With PBE+D3(BJ), we obtain for orthorhombic GaAl2P2N [Imm2] (remark: doubtful: it includes the strain energy of another functional's geometry) a heat of formation of -0.50 eV per atom. With DFT (PBE), we obtain for Ga5NSb4 [Imm2] a heat of formation of -0.03 eV per atom. With PBE+D3(BJ), we obtain for trigonal Te [P3121] (ε_[11-20] = -1%, uniaxial) an average volume per atom of 31.9 A^3/atom. When unstrained Te (P3221) is measured, the volume is 33.77 Å³/atom (diffraction). With DFT (PBEsol), we obtain for A-Gd2O3 (ε_[1-100] = -1.5%, uniaxial) a mean lateral strain ε_lat of 0.684 %. Calculations on tetragonal ScInN2 [P4/mmm] (ε_[110] = +2.4%, uniaxial) with DFT (PBE) yield a lattice parameter a of 3.277 Å, a lattice parameter c of 4.613 Å, a ρ of 6.299 g/cm³, an average nearest-neighbor distance of 2.282 Å, a shortest N nearest-neighbour distance of 2.282 Å and a longest N–X distance (X = first-shell neighbor) of 2.351 Å. With DFT (PBEsol), we obtain for orthorhombic Fe2CoPt2Cu3 [Pmm2] a N(E) within ~0.2 eV of EF of 0.679 states/eV per atom, a spin polarization P close to the Fermi level of -62.20 % and a largest local magnetic moment (spin contribution) of 2.975 μ_B. Calculations on monoclinic AgGaSSe [Pm] ((010) biaxial strain, ε = -0.75%) with PBE+D3(BJ) yield a calculated electronic band gap of 0.00 eV. Experimentally, AgGaSSe (alloy, I-42d) has a band gap of 2.33 eV (nanostructure, UV-vis absorption edge extrapolation). Calculations on monoclinic YScGa2O6 [P21/c] ((001) biaxial strain, ε = -3%) with DFT (PBEsol) yield a conduction-band effective mass of 0.40 m0. With PBE+D3(BJ), we obtain for Pd3P2S8 [P-3m1] an average volume per atom of 22.3 A^3/atom. When it is measured, the volume is 22.54 Å³/atom (diffraction). With DFT (PBEsol), we obtain for rhombohedral WMoN [R3m] (P = 6 GPa) a volume strain εV of -1.630 %. With DFT (LDA), we obtain for trigonal GeSi4C [P3m1] ((0001) biaxial strain, ε = -2%) a calculated electronic band gap of 0.00 eV. With DFT (LDA), we obtain for Ge4SSeTe2 [Pm] (remark: doubtful: it includes the strain energy of another functional's geometry) a heat of formation of -0.08 eV per atom. Calculations on rhombohedral Li2TaNbO6 [R3] (ε_[11-20] = +0.8%, uniaxial) with DFT (PBEsol) yield an average volume per atom of 10.6 A^3/atom. Calculations on monoclinic SnSi5C6 [Cm] with GLLB-SC yield a conduction-band effective mass of 0.31 m0. With DFT (PBE), we obtain for rhombohedral KSbN2O8 [R-3] a hole effective mass mh* harmonically averaged over directions of 2.502 m0. With DFT (PBEsol), we obtain for rhombohedral In5P4Sb [R3m] ((0001) biaxial strain, ε = -2%) a lattice parameter a of 4.157 Å, a lattice parameter c of 52.87 Å, a ρ of 5.162 g/cm³, an average nearest-neighbor distance of 2.557 Å, a shortest P nearest-neighbour distance of 2.522 Å and a longest P–X distance (X = first-shell neighbor) of 2.551 Å.